Calculated properties

Within DFT-r2SCAN, RbMnVF₆ (space group P312) is found to have a ρ_calc of 3.284 g/cc, a mean nearest-neighbor separation of 2.066 Å, a unit-cell edge length a of 5.480 Å, a lattice parameter c of 5.938 Å and an average of the 6 shortest interatomic distances from the Rb site of 2.801 Å.

Ni₄In₃Sn₂Sb (space group P3m1) was studied in r2SCAN-L, where its theoretical energy band gap equals 0.00 eV.

Within DFT-PBEsol, TiFe₃Cd₂ (space group P4/mmm) (with the lattice vectors of TiFe₃Al₂) is found to have a density of states within about 0.2 eV of the Fermi energy of 0.799 states/eV per atom, a spin polarisation in the vicinity of the Fermi level of -45.99 % and a highest spin moment of any atom of 2.001 Bohr magnetons.

Hf₂VS₆ (space group R3̄) (under biaxial strain of -1.5% in the (0001) plane) was studied in rev-vdW-DF2, where its density of states within about 0.2 eV of the Fermi energy equals 0.473 states/eV per atom, its spin polarisation in the vicinity of the Fermi level equals 94.47 %, its highest spin moment of any atom equals 0.993 Bohr magnetons, its ΔE vs. the undeformed cell equals 4.774 meV per atom and its avg. in-plane stress (+ = tension) equals -2.474 GPa.

MgCu₅S₅Se (space group P3m1) was studied in DFT-PBEsol, where its formation energy per atom equals -0.37 eV per atom.

Mn₃FeCo₂Ni₆ (space group Pmm2) (under biaxial strain of +1% in the (001) plane) was studied in PBEsol+DMFT, where its largest persistent d-electron local moment in the paramagnet equals 3.190 Bohr magnetons and its largest instantaneous d-electron local moment equals 3.439 Bohr magnetons.

Hf₄MnFe₃ (space group P4/mmm) was studied in optPBE-vdW, where its atomic volume equals 15.5 Å3/atom.

Mn₆PtPd (space group Fm3̄m) was studied in DFT-r2SCAN, where its net magnetic moment μ equals 3.06 μB/atom.

Sr₂Au₃AlPb₄ (space group P4̄m2) was studied in DFT-PBEsol, where its formation energy per atom equals -0.34 eV per atom.

Within DFT-PBEsol, Ge₃Pb₄C₅ (space group P3m1) is found to have an atomic volume of 17.3 Å3/atom.

MoNi4 (space group I4/m) (+0.75% uniaxial strain along [110]) was studied in DFT-r2SCAN, where its lattice parameter c equals 3.508 Å, its ρ_calc equals 9.659 g/cc, its mean nearest-neighbor separation equals 2.502 Å, its shortest Mo nearest-neighbour distance equals 2.513 Å, its longest center-to-vertex distance in the Mo coordination polyhedron equals 2.553 Å and its mean lateral strain ε_lat equals -0.258 %. Experiment gives unstrained MoNi4 (D1a, I4/m) a = 5.73, c = 3.57 Å.

Within HISS, Ba₆NiAu (space group P3̄1c) is found to have a density of states within about 0.4 eV of the Fermi energy of 0.760 states/eV per atom.

FeS (space group P6̄m2) (pressure: 6 GPa) was studied in MS1 (remark: not the ground state), where its net magnetic moment μ equals 1.50 μB/atom.

Within HSE06@PBE, In₂AlP₃ (space group Imm2) (with the lattice vectors of In₂AlAs₃) is found to have a theoretical Eg (direct) of 1.362 eV.

NiPtAgCuAl₄ (space group Pmm2) was studied in EAM (force field), where its bulk modulus K equals 99 GPa.

Within revTPSS, CoCuAl (space group I4mm) is found to have a formation energy per atom of -0.20 eV per atom.

Within DFT-PBEsol, CoFe (space group Cmme) (under +2.25% shear between [010] and [100]) is found to have a theoretical energy band gap of 0.00 eV. Measurements on unstrained CoFe (phase not stated) find a band gap of 0 eV (metallic, no gap).

BaSrTl₄O₄ (space group P2/m) was studied in r2SCAN+rVV10, where its average of the 6 shortest interatomic distances from the O site equals 2.596 Å.

Within DFT-PBEsol, 21H-SiC (+3% biaxial (0001) strain at constant perpendicular cell length) is found to have a frequency of the lowest Γ-point optical mode (negative values denote imaginary frequencies) of 43.83 cm⁻¹, an orientationally averaged electronic relative permittivity εr,∞ of 7.349, a mean long-wavelength refractive index of 2.711 and an extraordinary minus ordinary refractive index of -0.006. In the lab, unstrained SiC (3C, F-43m) shows an electronic permittivity of 6.52 (300 K). In the lab, unstrained SiC (4H, P63mc) shows a refractive index of 2.64 (at 600 nm). In the lab, unstrained SiC (phase not stated) shows a size of the birefringence of 0.043 (visible).

AgIn4I5 (space group R-3m) was studied in DFT-PBEsol, where its formation energy per atom equals -0.49 eV per atom.

NaInAs (space group C2/m) was studied in DFT-HSE06, where its conduction-band effective mass equals 0.12 m_e.

Within DFT-PBEsol, Mg2CoCuN2 (space group Pmmm) is found to have an atomic volume of 12.0 Å3/atom.

KCoF₃ (space group P4/mmm) (under uniaxial strain of +1.5% in the [001] direction) was studied in DFT-r2SCAN, where its highest spin moment of any atom equals 2.733 Bohr magnetons and its axial stress under uniaxial loading (tensile positive) equals 2.105 GPa. Measurements on unstrained KCoF3 (P4/mmm) find an ordered moment of 3.33 μB (powder, for Co, neutron diffraction).

CsRbAu₂SSe (space group Amm2) was studied in BLYP+D3, where its conduction-band effective mass equals 0.40 m_e.

Within DFT-HSE06, Sc4PdPt2Ga (space group R-3m) (+1.5% uniaxial strain along [0001]) is found to have a density of states within about 0.2 eV of the Fermi energy of 0.469 states/eV per atom, a ΔE vs. the undeformed cell of 1.911 meV per atom and an axial stress under uniaxial loading (tensile positive) of 2.150 GPa.

Within MACE-MPA-0 (machine-learned potential), ZrNiGe (space group P4/nmm) (remark: without LO-TO splitting) is found to have an ω_max(Γ) of 245 cm⁻¹.

Fe₄O₅ (space group I4/m) was studied in DFT-r2SCAN, where its formation energy per atom equals -1.47 eV per atom.

Within DFT-r2SCAN, CrCo₂Ge (space group P4/mmm) (under biaxial strain of +0.8% in the (110) plane) is found to have an atomic volume of 11.6 Å3/atom.

Ta₄Pd₃Pt (space group Fmm2) was studied in TPSS, where its density of states within about 0.2 eV of the Fermi energy equals 0.938 states/eV per atom.

Within DFT-PBEsol, NbMoRu2Co2 (space group Cm) (-1.5% biaxial strain in the (001) plane) is found to have an atomic volume of 12.9 Å3/atom.

NaBaSrO₆At (space group F4̄3m) was studied in DFT-r2SCAN (remark: doubtful), where its harmonic average of the effective mass of holes over crystal directions equals 1.539 m_e.

stannite Cu₂CdSnTe₄ (under biaxial strain of +2.4% in the (110) plane) was studied in BEEF-vdW, where its atomic volume equals 33.0 Å3/atom.